## Ir2PdNiSi3Ge in Pm
DFT (PBEsol) results
volumetric mass density: 10.43 g/cm3
mean nearest-neighbor separation: 2.385 Å
lattice constant a: 5.425 Å
b: 3.460 Å
c-axis length: 5.990 Å
conventional unit-cell parameter β: 90.38 °

## ZrSiC2 in Cm
DFT (PBEsol) results
volumetric mass density: 4.678 g/cm3
mean nearest-neighbor separation: 1.958 Å
lattice constant a: 21.69 Å
b: 3.298 Å
c-axis length: 5.834 Å
conventional unit-cell parameter β: 102.7 °

## ScZnAlO4 in Cm
DFT (PBEsol) results
volumetric mass density: 4.230 g/cm3
mean nearest-neighbor separation: 1.969 Å
Al–neighbour distance averaged over the 6 closest atoms: 2.069 Å

## ZrPtGe2 in Pmn21
DFT (PBE) results
volumetric mass density: 9.880 g/cm3
mean nearest-neighbor separation: 2.613 Å
lattice constant a: 4.110 Å
b: 6.286 Å
c-axis length: 5.615 Å
Ge–neighbour distance averaged over the 10 closest atoms: 2.910 Å

## Y4CaCdSe8 in F-43m
r2SCAN meta-GGA results
volumetric mass density: 4.536 g/cm3
mean nearest-neighbor separation: 2.773 Å
lattice constant a: 11.86 Å
Ca–neighbour distance averaged over the 4 closest atoms: 2.786 Å
Cd–neighbour distance averaged over the 4 closest atoms: 2.705 Å

## B6PN5 in P31m
DFT (PBEsol) results
volumetric mass density: 3.388 g/cm3
mean nearest-neighbor separation: 1.611 Å
lattice constant a: 4.614 Å
c-axis length: 4.411 Å
N–neighbour distance averaged over the 4 closest atoms: 1.604 Å
P–neighbour distance averaged over the 4 closest atoms: 1.843 Å

## Hg2Zn3TeS2Se2 in Pm
DFT (PBE) results
volumetric mass density: 6.054 g/cm3
mean nearest-neighbor separation: 2.486 Å
lattice constant a: 7.216 Å
b: 4.160 Å
c-axis length: 17.48 Å
conventional unit-cell parameter β: 97.99 °

## InGaAl2P4 in Pm
DFT (PBE) results
volumetric mass density: 3.395 g/cm3
mean nearest-neighbor separation: 2.403 Å
lattice constant a: 6.880 Å
b: 3.969 Å
c-axis length: 6.890 Å
conventional unit-cell parameter β: 109.6 °

## As3PNb4O16 in P1
DFT (PBEsol) results
volumetric mass density: 4.691 g/cm3
mean nearest-neighbor separation: 1.819 Å
lattice constant a: 4.894 Å
b: 5.421 Å
c-axis length: 11.79 Å
As–neighbour distance averaged over the 3 closest atoms: 1.873 Å

## ZnCdIn4O8 in F-43m
DFT (PBE) results
volumetric mass density: 6.525 g/cm3
mean nearest-neighbor separation: 2.158 Å
lattice constant a: 9.201 Å
Cd–neighbour distance averaged over the 4 closest atoms: 2.198 Å
Zn–neighbour distance averaged over the 4 closest atoms: 2.099 Å

## Hf2ZrSnO8 in I-42m
DFT (PBE) results
volumetric mass density: 8.355 g/cm3
mean nearest-neighbor separation: 2.045 Å
lattice constant a: 5.103 Å
c-axis length: 10.61 Å
Hf–neighbour distance averaged over the 4 closest atoms: 2.063 Å
Sn–neighbour distance averaged over the 4 closest atoms: 2.001 Å

## SrPbRuFeO6 in F-43m
DFT (PBE) results
volumetric mass density: 7.274 g/cm3
mean nearest-neighbor separation: 2.136 Å
lattice constant a: 7.938 Å
Sr–neighbour distance averaged over the 12 closest atoms: 2.807 Å
Pb–neighbour distance averaged over the 12 closest atoms: 2.807 Å

## HfSn2S2Se4 in Cm
r2SCAN+D3(BJ) results
volumetric mass density: 5.850 g/cm3
mean nearest-neighbor separation: 2.619 Å
lattice constant a: 14.01 Å
b: 3.747 Å
c-axis length: 8.930 Å
conventional unit-cell parameter β: 105.5 °

## Ni4Mn3Al in Im-3m
DFT (PBEsol) results
volumetric mass density: 7.522 g/cm3
mean nearest-neighbor separation: 2.482 Å
lattice constant a: 5.732 Å
Al–neighbour distance averaged over the 8 closest atoms: 2.482 Å
Mn–neighbour distance averaged over the 8 closest atoms: 2.482 Å

## Zr3C2N in Immm
DFT (PBE) results
volumetric mass density: 6.758 g/cm3
mean nearest-neighbor separation: 2.330 Å
lattice constant a: 3.307 Å
b: 4.668 Å
c-axis length: 9.923 Å
N–neighbour distance averaged over the 6 closest atoms: 2.341 Å

## HfSiO4 in I41/amd
DFT-LDA results
volumetric mass density: 7.130 g/cm3
mean nearest-neighbor separation: 1.698 Å
lattice constant a: 6.524 Å
c-axis length: 5.922 Å
Hf–neighbour distance averaged over the 8 closest atoms: 2.165 Å
experimental value: density = 7 g/cm³ (hafnon, zircon type), a = 6.572, c = 5.963 Å (zircon-type tetragonal, earlier structure determination)

## Co2Pd2N in P4/mmm
DFT (PBE) results
volumetric mass density: 9.492 g/cm3
mean nearest-neighbor separation: 2.095 Å
Co–neighbour distance averaged over the 2 closest atoms: 1.901 Å
Pd–neighbour distance averaged over the 2 closest atoms: 2.387 Å

## MgCd3Cu8 in P-4m2
r2SCAN meta-GGA results
volumetric mass density: 8.424 g/cm3
mean nearest-neighbor separation: 2.605 Å
lattice constant a: 4.958 Å
c-axis length: 6.975 Å
Mg–neighbour distance averaged over the 16 closest atoms: 2.927 Å
Cd–neighbour distance averaged over the 16 closest atoms: 2.937 Å

## Zn2Cd2Se2STe in Pmm2
r2SCAN meta-GGA results
volumetric mass density: 5.337 g/cm3
mean nearest-neighbor separation: 2.498 Å
lattice constant a: 4.184 Å
b: 8.368 Å
c-axis length: 5.983 Å
Cd–neighbour distance averaged over the 4 closest atoms: 2.659 Å

## VRuNb2O8 in Immm
DFT (PBEsol) results
remark: doubtful
volumetric mass density: 5.914 g/cm3
mean nearest-neighbor separation: 1.973 Å
lattice constant a: 5.903 Å
b: 6.637 Å
c-axis length: 6.677 Å
Ru–neighbour distance averaged over the 6 closest atoms: 2.017 Å

## OsRuFe6C8 in R3
DFT-LDA results
volumetric mass density: 8.739 g/cm3
mean nearest-neighbor separation: 1.870 Å
lattice constant a: 5.845 Å
c-axis length: 13.92 Å
Ru–neighbour distance averaged over the 4 closest atoms: 1.997 Å
Os–neighbour distance averaged over the 4 closest atoms: 1.998 Å

## Sn3SiGe4 in P-43m
DFT (PBE) results
volumetric mass density: 5.044 g/cm3
mean nearest-neighbor separation: 2.555 Å
lattice constant a: 6.056 Å
Sn–neighbour distance averaged over the 4 closest atoms: 2.671 Å
Si–neighbour distance averaged over the 4 closest atoms: 2.485 Å

## Hf3CoNiSi3 in Cmc21
r2SCAN meta-GGA results
volumetric mass density: 10.20 g/cm3
mean nearest-neighbor separation: 2.434 Å
lattice constant a: 3.807 Å
b: 9.883 Å
c-axis length: 12.76 Å
Co–neighbour distance averaged over the 4 closest atoms: 2.303 Å

## AlInPAs in I212121
DFT (PBE) results
volumetric mass density: 4.148 g/cm3
mean nearest-neighbor separation: 2.467 Å
lattice constant a: 5.837 Å
b: 5.842 Å
c-axis length: 11.63 Å
In–neighbour distance averaged over the 4 closest atoms: 2.622 Å

## Na3Li3Cl4Br2 in C2/m
DFT (PBEsol) results
volumetric mass density: 2.643 g/cm3
mean nearest-neighbor separation: 2.614 Å
lattice constant a: 6.684 Å
b: 11.67 Å
c-axis length: 6.652 Å
conventional unit-cell parameter β: 108.6 °

## MgAl3 in P63/mmc
DFT (PBEsol) results
volumetric mass density: 2.489 g/cm3
mean nearest-neighbor separation: 2.864 Å
lattice constant a: 5.884 Å
c-axis length: 4.683 Å
Mg–neighbour distance averaged over the 12 closest atoms: 2.935 Å
Al–neighbour distance averaged over the 12 closest atoms: 2.912 Å

## Ti2NbVSi8 in C222
DFT (PBE) results
volumetric mass density: 4.606 g/cm3
mean nearest-neighbor separation: 2.519 Å
lattice constant a: 8.231 Å
b: 8.543 Å
c-axis length: 4.760 Å
V–neighbour distance averaged over the 10 closest atoms: 2.640 Å

## MoWO6 in Amm2
DFT (PBEsol) results
volumetric mass density: 5.578 g/cm3
mean nearest-neighbor separation: 1.789 Å
lattice constant a: 7.393 Å
b: 5.486 Å
c-axis length: 5.517 Å
W–neighbour distance averaged over the 6 closest atoms: 1.930 Å

## Ga4SbAs3 in P-43m
r2SCAN meta-GGA results
volumetric mass density: 5.360 g/cm3
mean nearest-neighbor separation: 2.493 Å
lattice constant a: 5.787 Å
Ga–neighbour distance averaged over the 4 closest atoms: 2.507 Å

## SnGeSi4O12 in C222
DFT (PBEsol) results
volumetric mass density: 2.964 g/cm3
mean nearest-neighbor separation: 1.642 Å
lattice constant a: 5.181 Å
b: 9.229 Å
c-axis length: 11.62 Å
Ge–neighbour distance averaged over the 4 closest atoms: 1.737 Å

## Ga4SSe3 in Cm
r2SCAN+D3(BJ) results
volumetric mass density: 4.780 g/cm3
mean nearest-neighbor separation: 2.406 Å
lattice constant a: 32.54 Å
b: 3.711 Å
c-axis length: 6.425 Å
conventional unit-cell parameter β: 101.1 °

## Pb2Cd2Sn2TeSe5 in Cm
DFT (PBEsol) results
volumetric mass density: 7.302 g/cm3
mean nearest-neighbor separation: 2.900 Å
lattice constant a: 18.43 Å
b: 4.227 Å
c-axis length: 8.400 Å
conventional unit-cell parameter β: 103.5 °